Relaxed structures from a DFT study of Re on Al's site in Y3Al5O12 (Ia-3d)

They can include metastable forms and reference structures, such as a clean host or a free molecule. Learned potentials proposed many of the starting structures, and made any amorphous part.

A periodic cell (Al19O48ReY12, charge +4), relaxed in r2SCAN with forces of up to 0.28 eV/Å left:
80
Lattice="6.0052 6.0052 -6.0052 6.0052 6.0052 6.0052 6.0052 -6.0052 -6.0052" pbc="T T T"
O 11.628 0.54 -10.251
Al 10.461 -0.042 -8.923
O 13.215 2.377 -8.645
O 9.378 1.22 -8.401
Al 11.999 2.975 -7.498
O 8.357 3.396 -7.232
O 7.779 -0.36 -6.624
O 6.55 -4.242 -6.39
O 11.395 1.772 -6.366
O 12.604 4.204 -6.379
Al 8.982 -1.491 -6.019
Al 6.006 0.001 -6.007
Y 8.996 1.493 -6.024
Y 14.841 4.438 -6.03
Al 9.095 4.456 -6.049
O 6.597 1.789 -5.657
O 7.769 5.622 -5.461
O 10.212 -0.372 -5.413
O 13.8 6.355 -5.416
O 8.383 -2.636 -4.803
O 14.396 2.615 -4.79
O 9.618 3.371 -4.79
Al 6.049 2.917 -4.456
Y 11.995 2.991 -4.508
Y 6.029 -2.829 -4.443
O 6.378 -0.592 -4.206
O 12.364 0.591 -4.218
O 11.651 5.389 -4.235
O 15.408 4.781 -3.657
O 8.62 1.218 -3.624
O 9.375 7.21 -3.63
O 4.788 2.395 -3.372
O 7.233 3.655 -3.397
O 13.229 8.388 -3.395
Y 10.445 -0.022 -3.177
Al 3.004 -3.002 -3.005
Y 4.507 0.018 -2.993
Al 7.498 0.013 -2.978
Al 3.004 3.003 -3.004
Al 9.01 3.003 -3.004
Al 10.52 5.992 -3.031
Y 13.504 5.988 -3.016
Y 7.579 6.028 -2.83
O 4.79 -2.383 -2.616
O 10.786 2.349 -2.61
O 13.231 3.613 -2.635
O 8.642 -1.204 -2.379
O 2.611 1.227 -2.352
O 9.399 4.787 -2.385
O 6.366 0.616 -1.775
O 5.657 5.416 -1.79
O 11.639 6.599 -1.802
Al 11.97 3.089 -1.552
Y 11.99 8.835 -1.57
Y 6.025 3.015 -1.495
O 8.4 2.634 -1.22
O 3.624 3.393 -1.219
O 9.635 8.643 -1.206
O 4.219 -0.35 -0.594
O 7.806 6.379 -0.596
O 10.249 0.382 -0.546
O 11.421 4.218 -0.352
Al 6.006 0 -0.001
Al 8.924 1.549 0.039
Y 3.176 1.567 0.02
Y 9.022 4.512 0.016
Al 6.007 6.006 -0.001
Al 9.037 7.498 0.011
O 5.413 1.801 0.37
O 6.624 4.234 0.358
O 11.47 10.248 0.382
O 10.239 6.366 0.616
O 9.662 2.607 1.225
Al 6.02 3.03 1.489
O 8.639 4.784 2.392
O 4.803 3.629 2.635
Al 7.558 6.047 2.917
Al 3.004 3.003 3.001
O 6.391 5.462 4.239
Re 6.008 6.006 6

A periodic cell (Al19O48ReY12, charge +2, atomic moments summing to 2 μB), relaxed in r2SCAN with forces of up to 0.32 eV/Å left:
80
Lattice="6.0052 6.0052 -6.0052 6.0052 6.0052 6.0052 6.0052 -6.0052 -6.0052" pbc="T T T"
O 11.639 0.592 -10.198
Al 10.479 -0.029 -8.955
O 13.221 2.391 -8.645
O 9.375 1.215 -8.402
Al 12.007 2.989 -7.503
O 8.382 3.387 -7.228
O 7.785 -0.368 -6.621
O 6.62 -4.144 -6.387
O 11.402 1.777 -6.376
O 12.615 4.211 -6.378
Al 8.995 -1.495 -6.015
Y 8.997 1.497 -6.024
Al 9.072 4.468 -6.025
Y 14.921 4.465 -6.025
O 6.617 1.769 -5.644
O 10.216 -0.367 -5.408
O 7.849 5.619 -5.383
O 13.79 6.369 -5.405
O 8.403 -2.625 -4.791
O 14.402 2.624 -4.79
O 9.628 3.356 -4.791
Y 6.029 -2.884 -4.482
Al 6.035 2.932 -4.472
Y 12.005 2.997 -4.51
O 6.374 -0.599 -4.211
O 12.373 0.6 -4.223
O 11.642 5.394 -4.229
O 8.631 1.214 -3.617
O 15.393 4.784 -3.631
O 9.381 7.219 -3.614
O 4.793 2.386 -3.361
O 7.226 3.625 -3.38
O 13.226 8.398 -3.381
Y 10.468 -0.017 -3.113
Al 3.004 -3.002 -3.004
Y 4.506 0.014 -2.994
Al 7.5 0.008 -2.991
Al 3.004 3.003 -3.004
Al 9.009 3.002 -3.004
Al 10.516 5.999 -3.019
Y 13.508 5.992 -3.015
Y 7.559 6.021 -2.893
O 4.794 -2.394 -2.629
O 10.792 2.378 -2.629
O 13.226 3.62 -2.646
O 8.636 -1.212 -2.397
O 2.626 1.223 -2.377
O 9.389 4.79 -2.392
O 6.375 0.612 -1.779
O 5.649 5.407 -1.785
O 11.642 6.605 -1.798
Y 6.015 3.01 -1.497
Al 11.983 3.074 -1.536
Y 11.988 8.892 -1.535
O 8.39 2.646 -1.219
O 3.617 3.384 -1.218
O 9.615 8.633 -1.219
O 4.229 -0.365 -0.604
O 10.17 0.385 -0.624
O 7.803 6.374 -0.6
O 11.399 4.237 -0.367
Re 0.003 0.001 -0.003
Al 6.006 0.001 -0.001
Y 3.098 1.539 0.016
Al 8.947 1.536 0.016
Y 9.02 4.505 0.014
Al 6.007 6.005 0
Al 12.011 6.005 -0.002
Al 9.023 7.504 0.006
O 5.404 1.796 0.37
O 6.616 4.228 0.369
O 11.399 10.149 0.377
O 10.231 6.375 0.611
O 9.638 2.617 1.221
Al 6.011 3.017 1.497
O 8.644 4.79 2.392
O 4.794 3.616 2.634
Al 7.542 6.033 2.947
Al 3.004 3.003 3
O 6.382 5.413 4.191

A periodic cell (Al19O48ReY12, atomic moments summing to 1.9 μB), relaxed in r2SCAN with forces of up to 0.10 eV/Å left:
80
Lattice="6.0052 6.0052 -6.0052 6.0052 6.0052 6.0052 6.0052 -6.0052 -6.0052" pbc="T T T"
O 11.63 0.726 -10.064
Al 10.492 -0.001 -8.942
O 13.239 2.415 -8.632
O 9.351 1.215 -8.372
Al 12.009 3.001 -7.517
O 8.412 3.388 -7.217
O 7.787 -0.386 -6.613
O 6.748 -4.061 -6.395
O 11.405 1.781 -6.397
O 12.61 4.212 -6.375
Al 9.005 -1.505 -6.004
Al 6.007 0 -6.007
Y 8.994 1.5 -6.01
Al 9.066 4.49 -6.009
Y 14.977 4.486 -6.02
O 6.638 1.769 -5.637
O 10.218 -0.366 -5.405
O 13.78 6.371 -5.387
O 7.9 5.63 -5.323
O 8.425 -2.624 -4.777
O 14.411 2.629 -4.792
O 9.636 3.355 -4.79
Y 6.021 -3 -4.505
Al 5.997 2.939 -4.485
Y 12.006 2.993 -4.517
O 6.378 -0.6 -4.218
O 12.381 0.633 -4.249
O 11.626 5.404 -4.226
O 8.643 1.217 -3.606
O 15.394 4.797 -3.597
O 9.377 7.224 -3.601
O 7.212 3.603 -3.387
O 13.231 8.403 -3.372
O 4.791 2.365 -3.338
Al 3.004 -3.002 -3.004
Y 4.516 -0.003 -2.996
Al 7.514 -0.002 -3.003
Y 10.507 -0.019 -3.044
Al 3.004 3.002 -3.005
Al 9.009 3.003 -3.004
Y 7.508 6.025 -2.965
Al 10.505 6.008 -3.005
Y 13.507 6.008 -3.013
O 13.227 3.64 -2.671
O 4.787 -2.396 -2.635
O 10.807 2.404 -2.622
O 8.642 -1.218 -2.407
O 2.625 1.207 -2.413
O 9.376 4.789 -2.403
O 6.394 0.602 -1.782
O 5.637 5.372 -1.76
O 11.642 6.605 -1.791
Y 6.013 3.011 -1.494
Al 12.022 3.066 -1.523
Y 11.996 9.006 -1.5
O 8.383 2.653 -1.218
O 3.608 3.375 -1.218
O 9.594 8.629 -1.231
O 10.118 0.377 -0.685
O 4.239 -0.364 -0.621
O 7.8 6.369 -0.605
O 11.381 4.237 -0.372
Re 0 0 -0.001
Al 6.007 0 -0.002
Y 3.041 1.52 0.01
Al 8.952 1.518 0.001
Y 9.025 4.506 0.002
Al 6.006 6.006 -0.002
Al 9.014 7.509 -0.005
O 5.408 1.794 0.366
O 6.614 4.225 0.387
O 11.27 10.067 0.387
O 10.232 6.391 0.604
O 9.606 2.619 1.208
Al 6.009 3.005 1.508
O 8.668 4.791 2.364
O 4.78 3.59 2.624
Al 7.526 6.006 2.933
Al 3.004 3.003 3.001
O 6.387 5.28 4.056

A periodic cell (Al19O48ReY12, charge -2), relaxed in r2SCAN with forces of up to 0.16 eV/Å left:
80
Lattice="6.0052 6.0052 -6.0052 6.0052 6.0052 6.0052 6.0052 -6.0052 -6.0052" pbc="T T T"
O 11.584 0.642 -10.182
Al 10.496 -0.007 -8.974
O 13.211 2.373 -8.675
O 9.369 1.214 -8.394
Al 12.026 3.006 -7.532
O 8.478 3.362 -7.231
O 7.801 -0.403 -6.619
O 6.653 -4.167 -6.443
O 11.411 1.789 -6.416
O 12.582 4.224 -6.393
Al 9.016 -1.52 -6.002
Al 6.03 0.006 -6.017
Al 12.011 0.019 -6.007
Y 9.026 1.482 -5.992
Al 9.055 4.485 -6.021
Y 15.181 4.576 -6.036
Al 12.023 6 -5.994
O 6.712 1.734 -5.632
O 10.234 -0.381 -5.445
O 7.849 5.575 -5.371
O 13.752 6.385 -5.311
O 8.383 -2.663 -4.817
O 14.432 2.646 -4.786
O 9.634 3.359 -4.799
Y 5.978 -3.066 -4.535
Y 12.035 3.015 -4.532
Al 6.056 2.823 -4.428
O 12.395 0.701 -4.277
O 6.392 -0.592 -4.213
O 11.613 5.399 -4.222
O 8.657 1.226 -3.597
O 9.353 7.199 -3.64
O 15.38 4.785 -3.545
O 7.233 3.571 -3.363
O 13.241 8.421 -3.367
O 4.829 2.303 -3.28
Y 7.486 5.972 -3.076
Y 4.556 -0.011 -2.981
Al 7.554 -0.008 -3
Al 9.018 2.994 -3.002
Al 10.497 6.016 -3.007
Y 13.5 6.025 -2.998
Y 10.584 -0.024 -2.85
O 4.803 -2.403 -2.657
O 10.797 2.469 -2.651
O 13.229 3.624 -2.655
O 8.636 -1.254 -2.442
O 2.653 1.222 -2.442
O 9.366 4.798 -2.41
O 6.437 0.597 -1.764
O 5.658 5.386 -1.787
O 11.636 6.573 -1.789
Y 5.999 3.03 -1.463
Al 12.008 3.044 -1.528
Y 11.992 9.167 -1.438
O 9.581 8.629 -1.26
O 8.314 2.733 -1.189
O 3.607 3.355 -1.214
O 9.935 0.595 -0.801
O 4.232 -0.352 -0.627
O 7.81 6.386 -0.599
O 11.397 4.226 -0.359
Y 2.946 1.476 -0.039
Al 8.836 1.585 0.037
Y 9.041 4.549 -0.018
Al 9.023 7.548 -0.015
O 5.419 1.799 0.374
O 6.606 4.249 0.418
O 10.259 6.43 0.59
O 11.229 9.928 0.583
O 9.582 2.649 1.216
Al 6.003 3.013 1.536
O 8.743 4.824 2.296
O 4.756 3.568 2.618
Al 7.593 6.049 2.817
Al 2.999 2.995 2.988
Al 9.005 3.011 2.999
Al 9.021 9.011 2.987
O 6.602 5.213 3.914
Re 5.809 5.804 5.795

A periodic cell (Al19O48ReY12, charge -1, atomic moments summing to 1 μB), relaxed in r2SCAN with forces of up to 0.30 eV/Å left:
80
Lattice="6.0052 6.0052 -6.0052 6.0052 6.0052 6.0052 6.0052 -6.0052 -6.0052" pbc="T T T"
O 11.593 0.658 -10.187
Al 10.491 -0.005 -8.986
O 13.218 2.385 -8.658
O 9.365 1.212 -8.398
Al 12.023 3.001 -7.514
O 8.469 3.341 -7.219
O 7.792 -0.389 -6.61
O 6.667 -4.139 -6.416
O 11.408 1.793 -6.39
O 12.613 4.216 -6.375
Al 9.015 -1.506 -5.997
Al 6.023 0.008 -6.005
Al 12.001 0.014 -5.995
Y 9.023 1.476 -5.977
Al 9.062 4.478 -6.026
Y 15.038 4.528 -6.036
Al 12.006 6.005 -5.991
O 6.671 1.756 -5.627
O 10.236 -0.378 -5.434
O 7.863 5.6 -5.401
O 13.728 6.383 -5.325
O 8.394 -2.644 -4.799
O 14.424 2.643 -4.789
O 9.634 3.363 -4.785
Y 5.987 -3.02 -4.513
Y 12.011 3.002 -4.507
Al 6.035 2.89 -4.45
O 6.395 -0.592 -4.206
O 12.389 0.68 -4.239
O 11.611 5.397 -4.215
O 8.664 1.225 -3.585
O 15.375 4.79 -3.586
O 9.355 7.207 -3.627
O 7.228 3.588 -3.367
O 13.233 8.417 -3.371
O 4.812 2.345 -3.313
Al 3.006 -2.995 -2.996
Al 9.003 -3.005 -3.014
Y 4.547 0.002 -2.989
Al 7.549 0.001 -2.994
Al 3.011 3.008 -3.011
Al 9.01 2.999 -2.991
Y 7.487 5.984 -3.045
Al 10.496 6.014 -3
Y 13.5 6.017 -2.992
Y 10.597 -0.004 -2.801
O 13.229 3.628 -2.654
O 4.807 -2.396 -2.636
O 10.788 2.449 -2.615
O 8.638 -1.239 -2.399
O 2.651 1.22 -2.427
O 9.365 4.8 -2.398
O 6.419 0.602 -1.766
O 5.648 5.396 -1.792
O 11.634 6.603 -1.787
Y 5.995 3.037 -1.478
Al 12.011 3.059 -1.52
Y 11.983 9.052 -1.477
O 8.325 2.707 -1.187
O 3.6 3.369 -1.216
O 9.581 8.631 -1.238
O 9.952 0.513 -0.661
O 4.242 -0.363 -0.623
O 7.796 6.384 -0.594
O 11.399 4.236 -0.357
Re 11.891 -0.107 -0.188
Y 2.997 1.497 -0.02
Y 9.032 4.545 -0.014
Al 9.014 7.525 -0.004
Al 8.835 1.582 0.064
O 5.4 1.807 0.371
O 6.606 4.243 0.407
O 11.284 10.03 0.499
O 10.252 6.417 0.597
O 9.583 2.658 1.226
Al 5.996 3.019 1.526
O 8.743 4.812 2.311
O 4.762 3.57 2.637
Al 7.595 6.025 2.85
O 6.618 5.155 3.96

A periodic cell (Al19O48ReY12, charge +1, atomic moments summing to 2.9 μB), relaxed in r2SCAN with forces of up to 0.26 eV/Å left:
80
Lattice="6.0052 6.0052 -6.0052 6.0052 6.0052 6.0052 6.0052 -6.0052 -6.0052" pbc="T T T"
O 11.64 0.663 -10.125
Al 10.487 -0.009 -8.95
O 13.231 2.403 -8.636
O 9.362 1.218 -8.386
Al 12.008 2.995 -7.507
O 8.398 3.383 -7.22
O 7.787 -0.376 -6.615
O 6.672 -4.119 -6.379
O 11.404 1.781 -6.382
O 12.611 4.212 -6.375
Al 9.002 -1.499 -6.01
Al 6.006 0 -6.007
Y 8.999 1.496 -6.013
Al 9.069 4.481 -6.016
Y 14.937 4.478 -6.022
O 6.62 1.77 -5.642
O 10.218 -0.367 -5.405
O 13.782 6.37 -5.392
O 7.893 5.634 -5.344
O 8.409 -2.627 -4.788
O 14.407 2.629 -4.79
O 9.633 3.354 -4.792
Y 6.022 -2.926 -4.482
Al 6.016 2.944 -4.482
Y 12.006 2.995 -4.506
O 6.374 -0.6 -4.213
O 12.377 0.615 -4.237
O 11.636 5.398 -4.226
O 8.634 1.217 -3.611
O 15.395 4.793 -3.615
O 9.384 7.225 -3.606
O 4.79 2.379 -3.357
O 7.22 3.612 -3.384
O 13.228 8.401 -3.38
Y 10.483 -0.015 -3.079
Al 3.004 -3.002 -3.004
Y 4.505 0.007 -2.997
Al 7.507 0.003 -2.997
Al 3.004 3.003 -3.004
Al 9.01 3.003 -3.004
Al 10.511 6.002 -3.012
Y 13.508 6 -3.011
Y 7.538 6.02 -2.929
O 13.229 3.628 -2.65
O 4.791 -2.396 -2.63
O 10.798 2.392 -2.624
O 8.634 -1.22 -2.403
O 2.623 1.214 -2.393
O 9.385 4.789 -2.397
O 6.381 0.607 -1.783
O 5.643 5.392 -1.772
O 11.642 6.606 -1.795
Y 6.013 3.012 -1.499
Al 12.002 3.062 -1.526
Y 11.996 8.931 -1.531
O 8.385 2.649 -1.218
O 3.611 3.379 -1.218
O 9.608 8.634 -1.22
O 10.126 0.37 -0.665
O 4.237 -0.365 -0.617
O 7.799 6.375 -0.603
O 11.398 4.236 -0.367
Re 0.002 0 -0.002
Al 6.006 0 -0.001
Y 3.083 1.528 0.014
Al 8.95 1.524 0.007
Y 9.018 4.51 0.003
Al 6.007 6.006 -0.001
Al 9.016 7.505 0.002
O 5.407 1.794 0.366
O 6.615 4.225 0.375
O 11.347 10.124 0.37
O 10.231 6.382 0.607
O 9.62 2.622 1.211
Al 6.01 3.011 1.499
O 8.657 4.788 2.376
O 4.787 3.604 2.626
Al 7.533 6.015 2.94
Al 3.004 3.002 3.001
O 6.38 5.342 4.117

A periodic cell (Al19O48ReY12, charge +3, atomic moments summing to 1 μB), relaxed in r2SCAN with forces of up to 0.19 eV/Å left:
80
Lattice="6.0052 6.0052 -6.0052 6.0052 6.0052 6.0052 6.0052 -6.0052 -6.0052" pbc="T T T"
O 11.621 0.557 -10.215
Al 10.466 -0.039 -8.936
O 13.22 2.387 -8.64
O 9.372 1.215 -8.4
Al 12.003 2.983 -7.499
O 8.37 3.383 -7.233
O 7.782 -0.364 -6.622
O 6.566 -4.206 -6.397
O 11.398 1.775 -6.371
O 12.614 4.208 -6.378
Al 8.99 -1.491 -6.015
Al 6.006 0 -6.007
Y 8.998 1.49 -6.022
Al 9.083 4.459 -6.046
Y 14.884 4.455 -6.033
O 6.604 1.783 -5.65
O 7.802 5.613 -5.45
O 10.216 -0.37 -5.404
O 13.795 6.361 -5.409
O 8.393 -2.63 -4.797
O 14.4 2.62 -4.793
O 9.62 3.365 -4.794
Y 6.033 -2.87 -4.459
Al 6.045 2.93 -4.461
Y 11.998 2.995 -4.513
O 6.377 -0.601 -4.21
O 12.37 0.598 -4.224
O 11.646 5.391 -4.232
O 8.626 1.215 -3.619
O 15.393 4.779 -3.643
O 9.38 7.215 -3.623
O 4.793 2.393 -3.366
O 7.233 3.642 -3.384
O 13.226 8.393 -3.389
Y 10.461 -0.026 -3.136
Al 3.004 -3.002 -3.004
Y 4.513 0.015 -2.996
Al 7.499 0.009 -2.985
Al 3.004 3.003 -3.004
Al 9.01 3.003 -3.004
Al 10.519 5.997 -3.024
Y 13.501 5.991 -3.013
Y 7.561 6.032 -2.872
O 4.793 -2.388 -2.621
O 10.786 2.363 -2.625
O 13.226 3.613 -2.641
O 8.638 -1.209 -2.387
O 2.625 1.227 -2.365
O 9.393 4.791 -2.389
O 6.371 0.614 -1.777
O 5.65 5.408 -1.785
O 11.64 6.608 -1.798
Y 11.985 8.876 -1.554
Y 6.022 3.013 -1.493
Al 11.973 3.075 -1.547
O 8.399 2.64 -1.215
O 3.618 3.387 -1.215
O 9.625 8.637 -1.211
O 4.224 -0.357 -0.601
O 10.217 0.391 -0.558
O 7.802 6.377 -0.604
O 11.413 4.223 -0.358
Re 0.002 0.001 -0.003
Al 6.006 0 -0.001
Al 8.936 1.546 0.037
Y 3.134 1.55 0.024
Y 9.02 4.516 0.013
Al 6.007 6.005 -0.001
Al 9.029 7.497 0.006
O 5.404 1.797 0.368
O 6.621 4.231 0.363
O 11.454 10.211 0.388
O 10.237 6.371 0.613
O 9.648 2.622 1.225
Al 6.015 3.022 1.49
O 8.646 4.79 2.39
O 4.797 3.62 2.63
Al 7.553 6.044 2.928
Al 3.004 3.003 3.001
O 6.399 5.448 4.206

A periodic cell (Al19O48ReY12, charge +4), relaxed in r2SCAN with forces of up to 0.77 eV/Å left:
80
Lattice="6.0052 6.0052 -6.0052 6.0052 6.0052 6.0052 6.0052 -6.0052 -6.0052" pbc="T T T"
O 11.645 0.641 -10.215
Al 10.53 0.005 -9.017
Al 9.024 3.005 -8.982
O 13.221 2.42 -8.658
O 9.41 1.204 -8.377
Al 11.997 2.987 -7.517
O 8.423 3.402 -7.211
O 7.746 -0.352 -6.628
O 6.568 -4.179 -6.39
O 11.438 1.737 -6.408
O 12.632 4.183 -6.384
Al 9.011 -1.485 -6.017
Y 9.031 1.51 -6.028
Al 9.013 4.521 -5.999
Y 15.047 4.5 -5.999
Al 6.047 -0.029 -5.82
O 6.572 1.778 -5.698
O 10.217 -0.36 -5.417
O 7.801 5.663 -5.374
O 13.777 6.392 -5.415
O 8.376 -2.593 -4.798
O 14.439 2.601 -4.805
O 9.641 3.38 -4.8
Y 5.978 -2.993 -4.501
Y 12.123 2.812 -4.534
Al 6.016 2.999 -4.524
O 12.392 0.534 -4.256
O 11.737 5.167 -4.236
O 6.362 -0.604 -4.126
O 9.196 7.342 -3.683
O 8.62 1.198 -3.643
O 15.415 4.789 -3.618
O 4.822 2.394 -3.376
O 7.267 3.621 -3.387
Re 10.6 6.263 -3.385
O 13.252 8.403 -3.289
Al 9.021 2.889 -3.088
Al 8.927 -2.826 -2.966
Y 4.479 0.011 -2.968
Al 7.494 0.045 -2.953
Y 10.511 0.011 -3.003
Al 3.041 2.995 -3.029
Y 7.397 6.022 -3.002
Y 13.686 5.974 -2.967
O 10.812 2.426 -2.68
O 9.569 4.981 -2.71
O 4.779 -2.38 -2.619
O 13.267 3.627 -2.636
O 2.619 1.224 -2.417
O 8.619 -1.145 -2.338
O 11.54 6.748 -2.011
O 5.642 5.362 -1.81
O 6.367 0.705 -1.731
Y 6.05 3.055 -1.569
Al 11.999 3.058 -1.527
Y 12.079 9.188 -1.458
O 8.492 2.734 -1.265
O 9.596 8.634 -1.255
O 3.666 3.358 -1.199
O 7.824 6.289 -0.654
O 10.219 0.381 -0.611
O 4.24 -0.312 -0.531
O 11.386 4.299 -0.411
Y 2.811 1.552 -0.155
Al 6.088 -0.088 -0.104
Al 11.98 0.037 0.01
Al 9.015 1.525 -0.028
Al 5.98 5.952 -0.022
Al 9.019 7.485 -0.042
Y 8.997 4.501 0.143
O 6.547 4.081 0.362
O 11.418 10.263 0.404
O 10.253 6.376 0.581
O 5.287 1.421 1.02
O 9.604 2.616 1.234
Al 6.012 2.997 1.618
O 8.64 4.792 2.396
O 4.767 3.634 2.683
Al 7.505 5.999 2.994
O 6.385 5.442 4.234

A periodic cell (Al19O48ReY12, charge +2, atomic moments summing to 1.9 μB), relaxed in r2SCAN with forces of up to 0.10 eV/Å left:
80
Lattice="6.0052 6.0052 -6.0052 6.0052 6.0052 6.0052 6.0052 -6.0052 -6.0052" pbc="T T T"
O 11.628 0.618 -10.221
Al 10.511 0 -9.008
Al 9.018 3.001 -8.997
O 13.225 2.408 -8.648
O 9.393 1.212 -8.391
Al 12.002 3.009 -7.512
O 8.412 3.379 -7.215
O 7.792 -0.361 -6.6
O 6.602 -4.21 -6.384
O 11.409 1.776 -6.389
O 12.606 4.221 -6.372
Al 9.016 -1.497 -6
Y 9.017 1.509 -6.005
Al 9.007 4.514 -6
Y 15.021 4.497 -6.006
Al 6.037 -0.019 -5.914
O 6.6 1.784 -5.641
O 10.228 -0.366 -5.396
O 7.791 5.649 -5.385
O 13.798 6.366 -5.413
O 8.413 -2.638 -4.788
O 14.418 2.626 -4.797
O 9.619 3.408 -4.761
Y 5.996 -3.003 -4.51
Y 12.06 2.914 -4.522
Al 5.997 2.996 -4.5
O 6.378 -0.628 -4.197
O 12.386 0.599 -4.223
O 11.718 5.362 -4.245
O 8.637 1.194 -3.633
O 15.398 4.793 -3.621
O 9.3 7.241 -3.645
O 4.786 2.391 -3.369
O 7.22 3.597 -3.363
O 13.227 8.382 -3.36
Al 8.976 -2.912 -2.985
Y 4.498 0 -3.003
Al 7.508 0 -3.003
Y 10.515 0 -3.004
Al 8.976 2.913 -3.022
Y 7.394 6.006 -3.003
Re 10.514 6.005 -3.007
Y 13.629 6.005 -3.003
O 4.786 -2.391 -2.638
O 10.791 2.415 -2.65
O 13.227 3.627 -2.647
O 8.638 -1.194 -2.375
O 2.627 1.219 -2.404
O 9.302 4.77 -2.361
O 6.378 0.629 -1.81
O 5.622 5.386 -1.791
O 11.714 6.646 -1.765
Y 5.996 3.002 -1.495
Al 12.012 3.01 -1.513
Y 12.06 9.095 -1.487
O 8.413 2.638 -1.219
O 3.604 3.385 -1.227
O 9.619 8.604 -1.245
O 4.222 -0.354 -0.591
O 10.228 0.366 -0.612
O 7.791 6.361 -0.622
O 11.4 4.246 -0.403
Al 6.038 0.019 -0.093
Y 2.955 1.518 -0.089
Al 12.002 0.012 0.001
Al 9.017 1.497 -0.007
Al 5.997 5.994 -0.003
Al 9.007 7.496 -0.007
Y 8.961 4.487 0.087
O 5.394 1.758 0.403
O 6.602 4.21 0.377
O 11.409 10.234 0.382
O 10.227 6.359 0.589
O 9.609 2.62 1.225
Al 6.007 2.995 1.511
O 8.632 4.785 2.403
O 4.786 3.59 2.648
Al 7.507 6.005 3.002
Al 9.018 9.01 2.99
O 6.381 5.405 4.221

A periodic cell (Al19O48ReY12, atomic moments summing to 1.9 μB), relaxed in r2SCAN with forces of up to 0.19 eV/Å left:
80
Lattice="6.0052 6.0052 -6.0052 6.0052 6.0052 6.0052 6.0052 -6.0052 -6.0052" pbc="T T T"
O 11.616 0.594 -10.247
Al 10.52 0 -9.009
O 13.185 2.433 -8.627
O 9.415 1.231 -8.408
Al 11.979 3.021 -7.498
O 8.414 3.361 -7.221
O 7.844 -0.376 -6.565
O 6.594 -4.219 -6.383
O 11.384 1.812 -6.353
O 12.623 4.228 -6.392
Al 9.048 -1.508 -5.987
Al 6.055 -0.021 -5.958
Al 12.006 0.017 -5.986
Y 9.016 1.505 -5.993
Al 9.003 4.503 -6.007
Y 15.02 4.502 -6.018
O 6.617 1.777 -5.622
O 10.244 -0.363 -5.374
O 7.761 5.608 -5.442
O 13.849 6.381 -5.448
O 8.389 -2.618 -4.793
O 14.419 2.643 -4.791
O 9.607 3.409 -4.758
Y 6 -3.011 -4.502
Al 5.974 2.985 -4.514
Y 12.022 3.023 -4.488
O 11.884 5.406 -4.256
O 6.376 -0.616 -4.203
O 12.377 0.63 -4.2
O 9.136 7.231 -3.69
O 8.642 1.21 -3.612
O 15.42 4.774 -3.604
O 4.773 2.375 -3.371
O 7.179 3.573 -3.384
O 13.251 8.42 -3.392
Al 3.009 -2.991 -3.01
Al 8.966 -2.98 -3.007
Y 4.5 0 -3.004
Al 7.511 0 -3.004
Y 10.517 0 -3.004
Al 3.009 2.991 -2.997
Al 8.966 2.979 -2.999
Y 7.438 6.007 -3.003
Re 10.53 6 -3.006
Y 13.616 6.006 -3.003
O 4.773 -2.375 -2.635
O 10.774 2.427 -2.623
O 13.251 3.59 -2.615
O 8.643 -1.21 -2.396
O 2.633 1.204 -2.39
O 9.135 4.78 -2.313
O 6.376 0.616 -1.805
O 5.61 5.411 -1.765
O 11.88 6.605 -1.753
Y 6 3.011 -1.503
Al 12.007 3.018 -1.503
Y 12.022 8.986 -1.521
O 8.388 2.617 -1.214
O 3.624 3.364 -1.206
O 9.607 8.604 -1.247
O 4.234 -0.374 -0.576
O 10.244 0.363 -0.633
O 7.76 6.403 -0.565
O 11.405 4.235 -0.374
Al 6.057 0.021 -0.051
Y 2.966 1.492 -0.013
Al 9.048 1.508 -0.02
Y 8.969 4.513 0.012
Al 9.003 7.508 0
O 11.384 10.198 0.346
O 5.4 1.769 0.372
O 6.594 4.219 0.377
O 10.239 6.379 0.574
O 9.629 2.641 1.204
Al 6.002 2.987 1.501
O 8.638 4.801 2.389
O 4.769 3.578 2.621
Al 7.503 6.005 3.002
O 6.372 5.375 4.199
Al 6.001 5.988 5.984
